DFT results

According to PBEsol, MnSe (Cmc21) (+2% uniaxial strain along [010]) has a cell length a of 4.027 Å, a b lattice parameter of 6.958 Å, a unit-cell parameter c of 6.632 Å, a density of 4.786 g cm⁻³, an average nearest-neighbor distance of 2.465 Å and a shortest Se–X distance (X in the first shell) of 2.465 Å. As measured, unstrained MnSe (cubic, Fm-3m) has a density of 5.59 g/cm³ (288 K). According to PBE+D3(BJ), ordered NbS₁.₅Se₀.₅ (P3m1) (biaxially strained by +1% in the (0001) plane) has a cell length a of 3.364 Å, a unit-cell parameter c of 11.99 Å, a density of 5.101 g cm⁻³, an average nearest-neighbor distance of 2.491 Å, a shortest Nb–X distance (X in the first shell) of 2.456 Å and a longest Nb bond length in the first coordination shell of 2.603 Å. At the r2SCAN level, the sodium copper fluoride Na₂CuF₄ (P2₁/c) shows a cell length a of 3.256 Å, a b lattice parameter of 9.182 Å, a density of 3.704 g cm⁻³, an average nearest-neighbor distance of 2.016 Å and an interaxial angle β in the conventional cell of 92.15 degrees. Experimentally, it has a = 3.267 Å (single crystal, single-crystal X-ray diffraction, on the paper's own axes). At the PBE level, Sn₂Ge₇Si₃ (P3m1) shows a cell length a of 4.109 Å, a unit-cell parameter c of 20.38 Å, a density of 4.627 g cm⁻³ and an average nearest-neighbor distance of 2.482 Å.